Calculated properties

Within HSE06, the neutral Se vacancy (V_Se) (site 2 of 2) in Cd₃SeTe₂ (Cm) (36-site supercell) is found to have a calculated widest gap near the Fermi level of 1.759 eV and a calculated gap between filled and empty levels of 1.759 eV.
As measured, SiC (P63mc) has a band gap of 3.3 eV (2H). 2H-SiC (P6₃mc) was studied in HSE06, where its calculated widest gap near the Fermi level equals 3.192 eV and its calculated gap between filled and empty levels equals 3.192 eV.
CdZn₅SSe₅ (P3m1) was studied in DD-r²SCANH, where its calculated widest gap near the Fermi level equals 2.778 eV and its calculated gap between filled and empty levels equals 2.778 eV.
In the lab, undoped Cu2ZnSiS4 (orthorhombic, wurtzite-derived, Pmn21) shows a band gap of 2.94 eV. A Br dopant on a S site (Br_S) (site 1 of 3) in Cu₂ZnSiS₄ (Pmn2₁) (sublattice concentration 1/16) was studied in HSE06, where its calculated widest gap near the Fermi level equals 1.218 eV, its calculated gap between filled and empty levels equals 1.218 eV, its net spin moment of the cell equals 1 μB and its largest spin moment on one atom equals 0.274 μB.
Within HSE06, a Nb dopant on a Mg site (Nb_Mg) in MgGeAs₂ (I-42d) (sublattice concentration 1/10) (remark: doubtful) is found to have a calculated widest gap near the Fermi level of 0.515 eV.
Rb₂HfClBr₅ (I4mm) was studied in DD-r²SCANH, where its calculated widest gap near the Fermi level equals 5.851 eV and its calculated gap between filled and empty levels equals 5.851 eV.
Within MN12-SX, Si substituting for Ge in GeSb2Te4 (R3m) (1 in 4) (remark: doubtful) is found to have a calculated widest gap near the Fermi level of 0.371 eV and a calculated gap between filled and empty levels of 0.371 eV.
Within r²SCAN+D3(BJ), a neutral Al-on-Ga antisite in GaAl5N6 (P3m1) (48-atom cell) is found to have a calculated widest gap near the Fermi level of 4.441 eV and a calculated gap between filled and empty levels of 4.441 eV.
A neutral S vacancy (site 2 of 6) in HgZnS2 (Pm) (24-atom cell) was studied in WC, where its calculated widest gap near the Fermi level equals 0.560 eV and its calculated gap between filled and empty levels equals 0.560 eV.
Within HSE06, a neutral Mg interstitial in MgNi2O5 (C2221) (32-atom cell) (remark: doubtful: the moment doesn't fit the electron count, so bands are partly filled on this k-mesh) is found to have a calculated widest gap near the Fermi level of 0.502 eV, a calculated gap between filled and empty levels of 0.000 eV, a net spin moment of the cell of 1 μB and a largest spin moment on one atom of 1.313 μB.
A Se dopant on a S site (Se_S) (next to 5 Pb and 1 Sn) in Pb₆SnS₇ (R-3) (doped with 14.3% selenium) was studied in RS-DDH+SOC (remark: doubtful: the cells may differ in a second way, such as a distortion that only some of them made, so their differences needn't come from the stated change), where its calculated widest gap near the Fermi level equals 0.322 eV and its calculated gap between filled and empty levels equals 0.322 eV.
Within SCAN0, a neutral F self-interstitial (Fᵢ) in CrAuF₆ (R-3) (32-site supercell) is found to have a calculated widest gap near the Fermi level of 1.610 eV, a calculated gap between filled and empty levels of 1.610 eV, a net spin moment of the cell of 7 μB and a largest spin moment on one atom of 2.799 μB.
Neutral antisite In on the S sublattice (In_S) in InGa₃Te₃S (P3m1) (32-site supercell) was studied in r²SCAN+D3(BJ), where its calculated widest gap near the Fermi level equals 0.215 eV.
The neutral Al vacancy (V_Al) (site 2 of 4) in GaAl₇As₈ (Amm2) (64-site supercell) was studied in HSE06, where its calculated widest gap near the Fermi level equals 1.103 eV, its net spin moment of the cell equals 3 μB and its largest spin moment on one atom equals 0.281 μB.
Experimentally, Ag2GeS3 (Cmc21) has a band gap of 2.04 eV (powder, UV-vis diffuse reflectance). Ag₂GeS₃ (Cm) was studied in HSE06, where its calculated widest gap near the Fermi level equals 1.703 eV and its calculated gap between filled and empty levels equals 1.703 eV.
A Hg dopant on a Tl site (Hg_Tl) in a sheet of CaTlI₃ (sublattice concentration 1/6) was studied in HSE06, where its calculated widest gap near the Fermi level equals 2.065 eV, its calculated gap between filled and empty levels equals 1.006 eV, its net spin moment of the cell equals 1 μB and its largest spin moment on one atom equals 0.395 μB.